Crystal, Symmetry, Case, Method, Computed band gap [eV], measured
PtSnMoSe₆, P3m1, -, hybrid DFT (HSE06), 0.00, -
HgInTeI, P3m1, -, DD-RSH-CAM, 1.71, -
LaCuGa₃, I4mm, uniaxial [110] strain of +2%, DFT (LDA), 0.00, "unstrained LaCuGa3 (I4mm): band gap 0 eV (a metal, no gap)"
hcp Ru, P63/mmc, -1.5% uniaxial strain along [11-20], hybrid DFT (HSE06), 0.00, "unstrained Ru (hexagonal, P63/mmc): band gap 0 eV (a metal, no gap)"